TlH2PO4 (P-1): calculated and measured properties

Volume: lab: 13.03 Å³/atom (210 K, diffraction) | calculated: r²SCAN 13.12 Å³/atom; r2SCAN+rVV10 12.57 Å³/atom